Simulation summary

titanium tantalum oxide TiTa₃O₈ (space group #123)
functional: DFT-PBE
remark: doubtful
DOS near E_F (about ±0.4 eV): 0.668 states/eV per atom
DOS spin polarization near E_F: 30.06 %
maximum local spin moment: 0.880 μB

In₂B₄N₃P₃ (space group #156)
functional: DFT (LDA)
remark: doubtful: the cells may differ in a second way, such as a distortion that only some of them made, so their differences needn't come from the stated change
DOS near E_F (about ±0.4 eV): 0.266 states/eV per atom

titanium selenide TiSe₂ (space group #205), 2 GPa
functional: optB88-vdW
DOS near E_F (about ±0.4 eV): 0.762 states/eV per atom
enthalpy relative to the 1T phase: 295.6 meV per atom

YFe6Ga6 (space group Immm)
functional: DFT (LDA)
DOS near E_F (about ±0.4 eV): 0.677 states/eV per atom
DOS spin polarization near E_F: -24.17 %
maximum local spin moment: 1.642 μB
experiment: YFe6Ga6 (alloy, I4/mmm): ordered moment 1.68 μB (for Fe, 15 K, neutron powder diffraction)

LiCo6P4 (space group P-6m2)
functional: DFT-PBE
DOS near E_F (about ±0.4 eV): 0.595 states/eV per atom

V3CrO8 (space group Cmmm), +1% biaxial strain in the (001) plane
functional: revPBE
DOS near E_F (about ±0.4 eV): 0.408 states/eV per atom
DOS spin polarization near E_F: 82.29 %
maximum local spin moment: 2.426 μB

CuPdOSe (space group #8)
functional: DFT-PBE
DOS near E_F (about ±0.4 eV): 0.592 states/eV per atom

vanadium niobium carbide VNbC₂ (space group #166)
functional: DFT-PBE
DOS near E_F (about ±0.4 eV): 0.468 states/eV per atom